Calculated properties

DFT (PBEsol) gives wurtzite zinc sulphide [P6<sub>3</sub>mc] an elastic stiffness constant C<sub>33</sub> of 149.7 GPa, an elastic stiffness constant C<sub>44</sub> of 28.30 GPa, a VRH Poisson's ratio of 0.314, a longitudinal sound speed in the polycrystalline material of 5.441 km/s, an isotropic aggregate V<sub>S</sub> of 2.833 km/s and a Debye temperature from elastic wave velocities of 352.6 K. Experimentally, it has a C33 of 140.8 GPa, a C44 of 29 GPa (single crystal, ultrasonic) and a Poisson's ratio of 0.31 (single crystal). Experimentally, ZnS (F-43m) has a transverse speed of sound of 2.776 km/s (295 K, Voigt-Reuss-Hill average of measured elastic constants). Experimentally, ZnS (cubic, F-43m) has a Debye temperature of 315 K (300 K). Experimentally, ZnS (sphalerite, F-43m) has a longitudinal speed of sound of 5.31 km/s (mean value for mineral).
DFT (PBEsol) gives Ga<sub>2</sub>InN<sub>3</sub> [P-3m1] an elastic stiffness constant C<sub>33</sub> of 445.6 GPa, an elastic stiffness constant C<sub>44</sub> of 114.5 GPa, a VRH Poisson's ratio of 0.259, a longitudinal sound speed in the polycrystalline material of 6.856 km/s, an isotropic aggregate V<sub>S</sub> of 3.911 km/s and a Debye temperature from elastic wave velocities of 591.7 K.
DFT (PBEsol) predicts that C14 Laves phase CaCd<sub>2</sub> has an elastic stiffness constant C<sub>33</sub> of 104.5 GPa, an elastic stiffness constant C<sub>44</sub> of 27.17 GPa, a VRH Poisson's ratio of 0.246, a longitudinal sound speed in the polycrystalline material of 3.798 km/s, an isotropic aggregate V<sub>S</sub> of 2.203 km/s and a Debye temperature from elastic wave velocities of 251.9 K.
DFT (PBEsol) predicts that Al<sub>2</sub>PSb [R3m] (under an applied pressure of 2 GPa) has an elastic stiffness constant C<sub>33</sub> of 141.3 GPa and an elastic stiffness constant C<sub>44</sub> of 30.13 GPa.
PBE+D3(BJ) gives wurtzite ZnSe [P63mc] an elastic stiffness constant C<sub>33</sub> of 122.9 GPa, an elastic stiffness constant C<sub>44</sub> of 21.98 GPa, a VRH Poisson's ratio of 0.314, a longitudinal sound speed in the polycrystalline material of 4.337 km/s, an isotropic aggregate V<sub>S</sub> of 2.260 km/s and a Debye temperature from elastic wave velocities of 265.2 K. In the lab, ZnSe (F-43m) shows a Poisson's ratio of 0.28 (polycrystal, CVD), a longitudinal speed of sound of 4.58 km/s, a transverse speed of sound of 2.46 km/s and a Debye temperature of 271 K.
PBE+D4 gives CdLi<sub>2</sub>Se<sub>4</sub>Si [I-4] an elastic stiffness constant C<sub>33</sub> of 51.22 GPa and an elastic stiffness constant C<sub>44</sub> of 21.82 GPa.
DFT (PBEsol) predicts that delafossite AgInO2 [R-3m] has an elastic stiffness constant C<sub>33</sub> of 316.5 GPa, an elastic stiffness constant C<sub>44</sub> of 11.54 GPa and a VRH Poisson's ratio of 0.382.
DFT (PBEsol) gives In2ScGaO6 [P-6m2] (on the lattice of In2ScAlO6) an elastic stiffness constant C<sub>33</sub> of 290.2 GPa, an elastic stiffness constant C<sub>44</sub> of 77.00 GPa, a VRH Poisson's ratio of 0.343, a longitudinal sound speed in the polycrystalline material of 6.812 km/s, an isotropic aggregate V<sub>S</sub> of 3.334 km/s and a Debye temperature from elastic wave velocities of 489.0 K.